DFT results

| Formula | Space group | Case | Functional | Result | experiment |
|---|---|---|---|---|---|
| GeSi5 | #44 | at 8 GPa | DFT (PBEsol) | lattice constant a 3.774 Å; lattice constant b 11.31 Å; lattice constant c 5.329 Å; density 3.111 g/cm³; mean distance to the nearest neighbour 2.300 Å; shortest distance from Ge to its first shell of neighbours 2.330 Å | - |
| AgAlSeTe | #9 | -1.2% biaxial strain in the (001) plane | DFT (PBE) | lattice constant a 8.689 Å; lattice constant b 8.694 Å; lattice constant c 7.253 Å; density 5.061 g/cm³; mean distance to the nearest neighbour 2.547 Å; shortest distance from Ag to its first shell of neighbours 2.678 Å | - |
| Mo | #229 | - | DFT (PBE) | lattice constant a 3.163 Å; density 10.07 g/cm³; mean distance to the nearest neighbour 2.739 Å; shortest distance from Mo to its first shell of neighbours 2.739 Å; longest distance from Mo to its first shell of neighbours 2.739 Å | a = 3.147 Å (bcc, powder, 298 K, filings annealed 1000 C for 3 h), density = 10.3 g/cm³ (fibre) |
| TlVO3 | #57 | - | PBE+U | lattice constant a 5.595 Å; lattice constant b 11.11 Å; lattice constant c 5.833 Å | a = 5.16, b = 11.22, c = 5.73 Å (X-ray diffraction, on the paper's own axes) |
| Sc2Fe12GaGe11 | #187 | - | DFT (PBE) | lattice constant a 5.027 Å; lattice constant c 16.24 Å | - |
| SrAg2Hg | #63 | +2.4% uniaxial strain along [001] | DFT (PBE) | lattice constant a 4.795 Å; lattice constant b 11.18 Å; lattice constant c 7.613 Å; density 8.202 g/cm³; mean distance to the nearest neighbour 2.997 Å; shortest distance from Sr to its first shell of neighbours 3.302 Å | - |
| TaW3S8 | #8 | +1% biaxial strain in the (100) plane | PBE+D3(BJ) | lattice constant a 11.97 Å; lattice constant b 3.231 Å; lattice constant c 11.21 Å; density 7.674 g/cm³; mean distance to the nearest neighbour 2.416 Å; shortest distance from Ta to its first shell of neighbours 2.443 Å | - |
| Co3NiSi8 | #65 | +1% biaxial strain in the (010) plane | DFT (PBE) | lattice constant a 7.660 Å; lattice constant b 10.62 Å; lattice constant c 3.834 Å; density 4.900 g/cm³; mean distance to the nearest neighbour 2.319 Å; shortest distance from Si to its first shell of neighbours 2.314 Å | - |